First-principles data

Compound; Symmetry; Case; observed; Functional; Result
2H-MoTe2; P6_3/mmc, #194; (0001) biaxial strain, ε = +1.5%; unstrained MoTe2 (P63/mmc): smallest direct gap 1.06 eV (spectroscopic ellipsometry); GW (G₀W₀@PBE); calculated Eg^dir 1.184 eV
Al4Bi2PSb; Pmm2, #25; -; -; rev-vdW-DF2; volume 29.1 Å³/atom